How well do first-principles methods describe CdI2-type MgI2?

Formation energy. Experiment gives -364.1 kJ/mol, or -1.258 eV/atom (formation enthalpy, quoted from a thermochemical compilation). Calculations give -1.383 eV/atom with SevenNet-0+D3(BJ) (machine-learned potential), -1.091 eV/atom with optB86b-vdW, -1.216 eV/atom with HSEsol, -1.124 eV/atom with optB88-vdW, -1.07 eV/atom with BEEF-vdW, -1.23 eV/atom with r²SCAN, -1.08 eV/atom with vdW-DF3-opt2, -1.392 eV/atom with PBE+D3(BJ), -1.241 eV/atom with r2SCAN+D4, -1.29 eV/atom with RPA, on the r2SCAN+rVV10 structure, -1.209 eV/atom with HSE06, -1.066 eV/atom with PBEsol, -1.222 eV/atom with PBE0 and -1.517 eV/atom with LDA.

Volume. Experiment gives 34.18 Å³/atom (150 K, diffraction). Calculations give 36.01 Å³/atom with r2SCAN0, 40.08 Å³/atom with PBE, 34.29 Å³/atom with r2SCAN+D3(BJ), 34.59 Å³/atom with PBEsol, 33.18 Å³/atom with PBEsol+D3, 32.07 Å³/atom with LDA, 38.83 Å³/atom with PBE0, 36.26 Å³/atom with r²SCAN, 34.86 Å³/atom with HSEsol, 37.97 Å³/atom with BEEF-vdW, 33.84 Å³/atom with vdW-DF3-opt2, 34.38 Å³/atom with r2SCAN+D3, 38.32 Å³/atom with HSE06 and 34.66 Å³/atom with optB88-vdW.

Cohesive energy. In the lab it is 2.52 eV per atom (heats of formation), 174.3 kcal/mol, or 2.519 eV per atom (298 K) and 180 kcal/mol, or 2.602 eV per atom. Calculations give 2.63 eV/atom with r²SCAN, 2.54 eV/atom with RPA, on the r2SCAN+rVV10 structure, 2.74 eV/atom with AFQMC, on the r2SCAN+rVV10 structure, 2.741 eV/atom with AFQMC on cohesion (with the RPA's size correction), 2.7 eV/atom with diffusion Monte Carlo on cohesion (with LDA's fixed nodes), 2.68 eV/atom with diffusion Monte Carlo, on the r2SCAN+rVV10 structure and 2.8 eV/atom with r2SCAN+rVV10.